DFT results

Crystal & Symmetry & Case & Method & Remark & Result & observed \\
\hline
γ-TiCu & - & under biaxial strain of -0.75% in the (110) plane & GGA-PBEsol & - & density of states N(E) averaged over approximately EF ± 0.2 eV 0.590 states/eV per atom; Fermi velocity averaged over the Fermi surface 3.858 10⁵ m/s; strain energy per atom 1.494 meV per atom; mean in-plane stress (negative in compression) -2.171 GPa & - \\
Ag6InSn & P4/mmm & - & WC & - & density of states N(E) averaged over approximately EF ± 0.2 eV 0.299 states/eV per atom & - \\
β-FeB & Pnma & +2% biaxial strain in the (001) plane, other dimensions held & GGA-PBEsol & - & density of states N(E) averaged over approximately EF ± 0.2 eV 0.848 states/eV per atom; spin polarization near EF -67.64 %; max. atomic spin moment ms 1.283 μB & unstrained FeB (Pnma): ordered moment = 1.1 μB (for Fe, 4 K, magnetisation) \\
Ru2AlNi & P2/m & at 5 GPa & r2SCAN meta-GGA & - & density of states N(E) averaged over approximately EF ± 0.2 eV 1.036 states/eV per atom; Fermi velocity averaged over the Fermi surface 2.985 10⁵ m/s & - \\
Ta3Sn & Pm-3n & - & DFT-LDA & - & density of states N(E) averaged over approximately EF ± 0.2 eV 1.241 states/eV per atom & - \\
rock salt titanium(III) nitride & - & - & WC & - & density of states N(E) averaged over approximately EF ± 0.2 eV 0.422 states/eV per atom; Fermi velocity averaged over the Fermi surface 7.063 10⁵ m/s & - \\
ordered Ta0.5Nb0.5P & P-6m2 & - & GGA-PBE & - & density of states N(E) averaged over approximately EF ± 0.2 eV 0.179 states/eV per atom; Fermi velocity averaged over the Fermi surface 3.769 10⁵ m/s; shear modulus (VRH average) 120.9 GPa; VRH-averaged elastic modulus E 300.0 GPa; elastic modulus C11 278.5 GPa; elastic modulus C12 111.7 GPa & - \\
HfSnSe2Te2 & P3m1 & at the lattice parameters of HfPtSe2Te2 & rev-vdW-DF2 & - & density of states N(E) averaged over approximately EF ± 0.2 eV 0.236 states/eV per atom & - \\
ordered Hf0.75Ti0.25B & Cmmm & under 6 GPa & GGA-PBEsol & - & density of states N(E) averaged over approximately EF ± 0.2 eV 0.511 states/eV per atom & - \\
rock salt tantalum(IV) carbide & - & (110) in-plane biaxial strain of +2.25%, no out-of-plane cell relaxation & GGA-PBE & - & density of states N(E) averaged over approximately EF ± 0.2 eV 0.321 states/eV per atom; Fermi velocity averaged over the Fermi surface 9.347 10⁵ m/s & - \\
TiMoCS & P-6m2 & - & GGA-PBEsol & - & density of states N(E) averaged over approximately EF ± 0.2 eV 0.457 states/eV per atom & - \\
Fe4PtNi3 & Cmmm & - & GGA-PBE & - & density of states N(E) averaged over approximately EF ± 0.2 eV 0.626 states/eV per atom; spin polarization near EF -46.07 %; max. atomic spin moment ms 2.718 μB & - \\
TiMoN2 & P-6m2 & at the lattice parameters of ZrMoN2 & r2SCAN meta-GGA & - & density of states N(E) averaged over approximately EF ± 0.2 eV 0.469 states/eV per atom; Fermi velocity averaged over the Fermi surface 3.610 10⁵ m/s & - \\
half-Heusler MgCuBi & - & under biaxial strain of +1.5% in the (110) plane & GGA-PBEsol & - & density of states N(E) averaged over approximately EF ± 0.2 eV 0.203 states/eV per atom; Fermi velocity averaged over the Fermi surface 7.554 10⁵ m/s; strain energy per atom 3.126 meV per atom; mean in-plane stress (negative in compression) 1.606 GPa & - \\
ZnReS4 & P2/m & on the lattice of CrReS4 & GGA-PBE & - & density of states N(E) averaged over approximately EF ± 0.2 eV 0.326 states/eV per atom & - \\
GdFe2 & F-43m & - & GGA-PBEsol & - & density of states N(E) averaged over approximately EF ± 0.2 eV 1.109 states/eV per atom; spin polarization near EF -13.31 %; max. atomic spin moment ms 6.995 μB & - \\
zirconium diphosphide & P6/mmm & - & DFT-LDA & - & density of states N(E) averaged over approximately EF ± 0.2 eV 0.615 states/eV per atom & - \\
MoReS3Se & P3m1 & -3% biaxial strain in the (0001) plane & r2SCAN meta-GGA & - & density of states N(E) averaged over approximately EF ± 0.2 eV 0.252 states/eV per atom & - \\
ZrTa2C2Si & P-3m1 & - & PW91 & - & density of states N(E) averaged over approximately EF ± 0.2 eV 0.598 states/eV per atom & - \\
Cd2Au & I4/mcm & - & PBE+D3(BJ) & - & density of states N(E) averaged over approximately EF ± 0.2 eV 0.349 states/eV per atom & - \\
Fe2CoMnNi4 & Pmmm & - & optB88-vdW & - & density of states N(E) averaged over approximately EF ± 0.2 eV 0.908 states/eV per atom; spin polarization near EF -38.74 %; max. atomic spin moment ms 3.093 μB & - \\
SnVGe2 & P-4m2 & at the lattice parameters of SnSiGe2 & DFT-LDA & - & density of states N(E) averaged over approximately EF ± 0.2 eV 0.782 states/eV per atom; Fermi velocity averaged over the Fermi surface 2.463 10⁵ m/s; spin polarization near EF 56.99 %; max. atomic spin moment ms 0.719 μB & - \\
cobalt disilicide & P6/mmm & under 4 GPa & WC & - & density of states N(E) averaged over approximately EF ± 0.2 eV 0.922 states/eV per atom; Fermi velocity averaged over the Fermi surface 3.761 10⁵ m/s & - \\
NbSSe & - & sheet, on the lattice of MoSSe & GGA-PBE & - & density of states N(E) averaged over approximately EF ± 0.2 eV 0.924 states/eV per atom & - \\
Hf2NiCu & Amm2 & under biaxial strain of +1.6% in the (010) plane & GGA-PBE & doubtful: the average over energy may be far from the value at the Fermi level itself, and can even change the other way & density of states N(E) averaged over approximately EF ± 0.2 eV 0.983 states/eV per atom & - \\
rutile vanadium(IV) oxide & P42/mnm & under biaxial strain of +1% in the (001) plane & GGA-PBEsol & doubtful & density of states N(E) averaged over approximately EF ± 0.2 eV 0.762 states/eV per atom; strain energy per atom 2.227 meV per atom; mean in-plane stress (negative in compression) 4.286 GPa & - \\
RuAs & Pnma & - & DFT-LDA & - & density of states N(E) averaged over approximately EF ± 0.2 eV 0.746 states/eV per atom & - \\
TiMoCoAl5 & P4/mmm & +1% uniaxial strain along [100] & GGA-PBE & - & density of states N(E) averaged over approximately EF ± 0.2 eV 0.725 states/eV per atom; strain energy per atom 0.167 meV per atom; σ (uniaxial, tension positive) 0.686 GPa & - \\
TiPt & R-3m & - & WC & - & density of states N(E) averaged over approximately EF ± 0.2 eV 1.342 states/eV per atom; Fermi velocity averaged over the Fermi surface 3.319 10⁵ m/s & - \\
Pt3NiGeSi3 & Pm & - & GGA-PBEsol & - & density of states N(E) averaged over approximately EF ± 0.2 eV 0.262 states/eV per atom & - \\
Bh CoPt & P-6m2 & at 8 GPa & GGA-PBEsol & - & density of states N(E) averaged over approximately EF ± 0.2 eV 0.958 states/eV per atom; Fermi velocity averaged over the Fermi surface 3.758 10⁵ m/s; spin polarization near EF -63.11 %; max. atomic spin moment ms 1.861 μB & CoPt (CuAuI type, P4/mmm) at ambient pressure: ordered moment = 1.6 μB (for Co, atomically ordered) \\
Li2AgP & P63/mmc & under 4.5 GPa & GGA-PBE & - & density of states N(E) averaged over approximately EF ± 0.2 eV 0.074 states/eV per atom & - \\